Calculated properties

- monoclinic Ti4Si3Ge in P2/m, monoclinic, +1.6% uniaxial strain along [001], other dimensions held: DFT (PBE) calculated band gap 0.00 eV
- orthorhombic Ni2CoSi6 in Immm, orthorhombic, +2% uniaxial strain along [010]: DFT (LDA) calculated band gap 0.00 eV
- orthorhombic Al2GaN3 in Immm, orthorhombic, +2% biaxial strain in the (001) plane, other dimensions held: DFT (PBE) calculated band gap 2.23 eV [expt.: Al2GaN3 (alloy, P63mc): band gap = 4.87 eV (film, optical transmittance and reflectance)]
- orthorhombic MoPbO5 in Amm2, orthorhombic, on the lattice of SnMoO5: DFT (r2SCAN) (remark: doubtful: the gap is so narrow that the bands may be crossed or inverted) calculated band gap 0.14 eV